| crystal | space group | functional | result | observed |
|---|---|---|---|---|
| SnRb2IBr5 | I4mm, tetragonal | r²SCAN+rVV10 | volume 34.8 Å³/atom | - |
| In3Au10 | P63/m, hexagonal | r²SCAN | electronic density of states N(E_F) with SO coupling 0.30 per eV per atom | - |
| TaMn3Li4S8 | R-3m, rhombohedral | HSE | calculated bandgap 0.00 eV | - |
| Ag3Rb2FrAs2 | R-3m, rhombohedral | r²SCAN+rVV10 shifted to the HSE06 gap | long-wavelength index of refraction 2.71; high-frequency dielectric constant 7.32; refractive index n (λ = 589 nm) 3.35; optical anisotropy Δn in the long-wavelength limit 0.033; Δn at 589 nm 0.231; direct absorption edge (α = 1 μm⁻¹) 1.84 eV | - |
| C8H20N14Ni | P-1 | r²SCAN+rVV10 | volume 8.0 Å³/atom | volume = 8.55 Å³/atom (293 K, diffraction) |
| Rb4I3Br | Cmmm, orthorhombic | r²SCAN+rVV10 | average partial charge on rubidium by Bader partitioning 0.83 e; average partial charge on iodine by Bader partitioning -0.82 e; average partial charge on bromine by Bader partitioning -0.85 e | - |
| Cu4LaP2 | R-3m, rhombohedral | r²SCAN | average partial charge on lanthanum by Bader partitioning 1.52 e; average partial charge on copper by Bader partitioning 0.13 e; average partial charge on phosphorus by Bader partitioning -1.02 e | - |
| Cs2AtBr7 | I4/mmm, tetragonal | r²SCAN+rVV10 shifted to the HSE06 gap | calculated absorption onset energy minus bandgap 0.00 eV; direct absorption edge (α = 10 μm⁻¹) 2.25 eV; linear absorption coefficient (direct transitions, 589 nm) 0.00 per μm; ideal solar cell efficiency η (thickness L = 0.5 μm, direct absorption) 17.5 % | - |
| Al3FeHf2 | P63/mmc, hexagonal | r²SCAN | average Bader volume of Hf 16.5 Å³; average Bader volume of Fe 20.7 Å³; average Bader volume of Al 15.0 Å³ | - |
| ZnMg3La2 | R-3m, rhombohedral | r²SCAN | unscreened Drude plasma energy 3.56 eV; position of the lowest plasmon resonance 10.90 eV; −ε′/ε″ (633 nm) 0.60; solar absorptivity of the opaque material 32 %; T_vis of a 10 nm film 26 %; hyperbolic spectral bandwidth Δ(ħω) 0.00 eV | - |
| YIrPdGe2 | I-4m2 | r²SCAN | density of electronic states at ε_F 0.49 per eV per atom | - |
| Al2Y5Se2 | Cmce, orthorhombic | r²SCAN | saturation magnetisation μ_0M_s 0.15 T; DOS spin polarization at E_F 37 % | - |